Computed values

Cs2PbCdBr5Cl (P4/mmm) was studied in DFT (PBE) (remark: doubtful: the cell and its end members may not have kept one structure), where its E_mix (ref. Cs2PbCdCl6 and Cs2PbCdBr6, both P4/mmm) equals 12.51 meV per atom.

TiNiSi2 (Pmn21) was studied in DFT (PBEsol), where its density of states N(E) averaged over approximately EF ± 0.2 eV equals 0.371 states/eV per atom.

NaMgF3 (Pnma) was studied in DFT (PBEsol), where its enthalpy of formation equals -3.24 eV atom⁻¹. In experiments on NaMgF3 (Pnma), the formation enthalpy is -1716 kJ/mol, or -3.557 eV/atom (298 K).

AlN (F-43m) was studied in HSE06+D3(BJ)-ATM, where its calculated widest band gap in the vicinity of the Fermi level equals 4.552 eV and its calculated energy separation between the highest filled and lowest empty states equals 4.552 eV. Experiment gives it a band gap of 5.34 eV (zincblende).

A tellurium substitutional on iodine (TeI) (next to 2 Cd) in CdHgI4 (P-4m2) (dopant: Te, 6.25%) was studied in PBE+D3(BJ), where its lattice parameter a equals 4.386 Å, its lattice constant c equals 12.39 Å, its mean dopant-site bond length (CN = 2) equals 2.768 Å and its lattice volume change on a per-atom basis equals -1.436 %.

GeSb2STe3 (R3m) was studied in rev-vdW-DF2, where its V/N equals 29.2 A^3/atom.

Within r²SCAN+rVV10, TiMoS4 (Cm) is found to have a density of states N(E) averaged over approximately EF ± 0.2 eV of 0.520 states/eV per atom.

A 2D sheet of WMoS4 (Pmma) (number of layers: 1) was studied in HSE06 hybrid DFT, where its E_vac − E_CBM equals 3.87 eV.